Mn5(HAsO4)2(AsO4)2·10H2O (P-1): theory against experiment

### Density
| source | value | notes |
|---|---|---|
| measured | 3.05 g/cm³ | geigerite, measured specific gravity |
| measured | 3 g/cm³ | geigerite, calculated from X-ray cell |
| r2SCAN+U | 3.02 g/cm³ | calculated |

### Volume
| source | value | notes |
|---|---|---|
| measured | 9.83 Å³/atom | diffraction |
| r2SCAN+U | 9.77 Å³/atom | calculated |